Computed values

1. Li4Pt (space group I4/m): DFT (r2SCAN) atomic volume 15 Å³/atom
2. silicon carbide (SiC) (space group P-3m1): hybrid DFT (HSE06) atomic volume 10 Å³/atom; vs observed: SiC (24-layer polytype, R3m): volume = 10.37 Å³/atom (diffraction)
3. As3GaIn2Mg3Se3 (space group Pmn2_1): hybrid DFT (HSE06) atomic volume 27 Å³/atom
4. Bi2SiTe4 (space group R-3m): r²SCAN+rVV10 atomic volume 32 Å³/atom
5. As2SeTe2 (space group P2_1/c): r²SCAN+D4 atomic volume 29 Å³/atom
6. BiO12SmV2W2 (space group P2_1): r²SCAN+U atomic volume 12 Å³/atom
7. O8PdRe2 (space group Fddd): vdW-DF3-opt2 atomic volume 16 Å³/atom
8. AgCa4Pd3 (space group Im-3m): DFT (r2SCAN) atomic volume 22 Å³/atom
9. BiGaGe2 (space group I-42d): r²SCAN+rVV10 atomic volume 27 Å³/atom
10. zirconium monotelluride (ZrTe) (space group P-6m2): DFT (r2SCAN) atomic volume 24 Å³/atom; vs observed: volume = 23.63 Å³/atom (diffraction)
11. PtRh3O7 (space group P-1): DFT (r2SCAN) atomic volume 11 Å³/atom
12. N2O4ScSi2Y (space group Pbca): DFT (r2SCAN) atomic volume 11 Å³/atom
13. Sr2MgH2O2 (space group I4/mmm): hybrid DFT (HSE06) atomic volume 15 Å³/atom
14. Al3Ca (space group P6_3/mmc): DFT (r2SCAN) atomic volume 20 Å³/atom
15. F2O2SnZn (space group Pmma): DFT (r2SCAN) atomic volume 12 Å³/atom
16. In11Mg2N18Sn2Y3 (space group P3): DFT (r2SCAN) atomic volume 15 Å³/atom